First-principles data

Sr3OTe2 in C2/c, no. 15 by DFT (r2SCAN) -> shear modulus 21 GPa, Young's modulus 52 GPa
potassium zinc arsenide K4ZnAs2 in R-3m, no. 166 by r2SCAN+rVV10 -> shear modulus 8 GPa, Young's modulus 21 GPa
cesium copper manganese chloride Cs2CuMnCl6 in I4/mmm, no. 139 by DFT (r2SCAN) -> formation energy -1.7 eV/atom
scandium zirconium nitride ScZr3N4 in Pm-3m, no. 221 by DFT (PBEsol) -> density 6.69 g/cm³, energy above competing phases 0 meV/atom, states at Fermi level 0.28 per eV per atom
potassium sodium chloride K2NaCl3 in P-3m1, no. 164 by r2SCAN+rVV10 -> density 2.12 g/cm³, energy above competing phases 17 meV/atom, cohesive energy 3.37 eV/atom
niobium chromium silicide NbCrSi in P-62m, no. 189 by DFT (r2SCAN) -> bulk modulus 174 GPa
Ra3Ga2O5F2 in I4/mmm by DFT (r2SCAN) -> formation energy -2.8 eV/atom
ordered CuGa0.5Al0.5Te2 in I-4, no. 82 by DFT (r2SCAN) -> density 5.57 g/cm³, energy above competing phases 1 meV/atom, cohesive energy 3.30 eV/atom
EuIr2Ge2 in I4/mmm by DFT (r2SCAN) -> density 12.34 g/cm³, energy above competing phases -105 meV/atom, cohesive energy 5.62 eV/atom, states at Fermi level 0.48 per eV per atom
TiCoPt intermetallic in Cmcm, no. 63, compare: mixture by DFT (PBEsol) -> volume in PBEsol 13.26 Å³ per atom, formation energy in PBEsol -0.667 eV per atom, largest moment on an atom in PBEsol 0.00 μB
inverse Heusler Fe2CoSi in F-43m by the RPA on formation and cohesion (on r2SCAN's orbitals) (remark: from ferromagnetic hcp Co) -> formation energy by the RPA -0.292 eV per atom
CeCr2Si2C in P4/mmm, no. 123 by DFT (r2SCAN) -> volume 14 Å³/atom; vs measured: volume = 14.20 Å³/atom (diffraction)
Sr2NdSmMn4O12 in Cm by DFT (r2SCAN) -> volume 11 Å³/atom
magnesium ruthenium oxide Mg6RuO8 in Fm-3m, no. 225 by DFT (r2SCAN) -> shear modulus 100.1 GPa, Young's modulus 244 GPa
magnesium vanadium oxide MgV4O8 in Imm2, no. 44 by derived from the RPA on the spins' coupling (on r2SCAN+U's orbitals) -> lead of the best antiparallel order over parallel spins by the RPA 9.5 meV per magnetic atom
terbium rhodium boride TbRh3B2 in P6/mmm, no. 191, without spin polarization by DFT (r2SCAN) (remark: 4f levels left out) -> calculated band gap 0.0 eV
iron manganese silicide Fe2MnSi in Fm-3m, no. 225 by DFT (r2SCAN) -> formation energy -0.2 eV/atom
beta-Y2Si2O7 in C2/m by AFQMC on cohesion (with the RPA's size correction) -> cohesive energy by AFQMC 6.96 eV per atom, share of the cohesive energy that comes from correlation 28 %
BaSbF5(010) surface in Pbcm, no. 57 by DFT (r2SCAN) -> surface energy 0.3 J/m2
thorium nickel phosphide ThNi5P2 in Immm, no. 71 by DFT (PBEsol) -> net magnetic moment 0.0 μB/atom
NiTeO3 in Pnma by HSEsol -> calculated band gap 3.7 eV
titanium tin oxide Ti3SnO8 in Cmmm, no. 65 by r2SCAN+U+rVV10 -> shear modulus 113 GPa, Young's modulus 291 GPa
defect chalcopyrite ZnGa2Te4 by DFT (r2SCAN) -> bulk modulus 35 GPa; vs measured: ZnGa2Te4 (alloy, I-42m): bulk modulus = 39.8 GPa (295 K, diamond-anvil X-ray diffraction to 12.1 GPa)
YInO3 in P63cm, (10-10) surface by DFT (r2SCAN) -> surface energy 1.2 J/m2
magnesium zinc telluride MgZn2Te3 in Cc, no. 9 by DFT (r2SCAN) -> calculated least direct gap 2.15 eV
tantalum cobalt carbide Ta3Co3C in Fd-3m, no. 227 by DFT (PBEsol) -> volume 12 Å³/atom
lithium osmium nitride Li6OsN4 in P4_2/nmc, no. 137, double counting: following, bands: pbesol, kelvin: 600 by PBEsol+DMFT at 600 K, paramagnetic -> paramagnet's gap by DMFT 0.0 eV, mass enhancement by DMFT 1.16, electronic heat capacity coefficient γ by DMFT, per formula unit 6.5 mJ/(mol K²), paramagnet's largest lasting local moment along one axis by DMFT 0.29 μB, largest instantaneous local moment along one axis by DMFT 1.604 μB
Ti2ON in P4/mmm by DFT (r2SCAN) -> density 5.44 g/cm³, energy above competing phases 129 meV/atom, states at Fermi level 0.54 per eV per atom
barium molybdenum oxide Ba4Mo3O10 in I4/mmm, no. 139 by r2SCAN+U -> largest atomic moment 1.06 μB, magnetisation 0.00 T, lead of parallel spins over the best other order -142 meV per magnetic atom
Mg2ZnP2 in P3m1, (10-12) surface by r2SCAN+rVV10 -> surface energy 0.9 J/m2
spinel AlV2O4(312) surface in Fd-3m, no. 227 by DFT (r2SCAN) -> work function 3.5 eV
calcium molybdenum oxide Ca4Mo3O10 in I4/mmm, no. 139 by DFT (r2SCAN) -> formation energy -2.6 eV/atom